Computed values

With PET-OMat-S (machine-learned potential), we obtain for AlB2-type YB2 (P6/mmm) a V/N of 12.1 Å^3/atom. Measurements on YB2 (P6/mmm) find a volume of 12.12 Å³/atom (diffraction).

Calculations on hexagonal Ho8FeGa3 (P63mc) with DFT (PBE) yield a V/N of 24.7 Å^3/atom.

With PET-OMat-S (machine-learned potential), we obtain for orthorhombic Nb3VO8 (Cmmm) ([001] axis strained uniaxially by +2.4%) a V/N of 12.2 Å^3/atom.

With DFT (PBEsol), we obtain for triclinic Ge6STe5 (P1) (+1.5% (001) biaxial strain) a V/N of 25.5 Å^3/atom.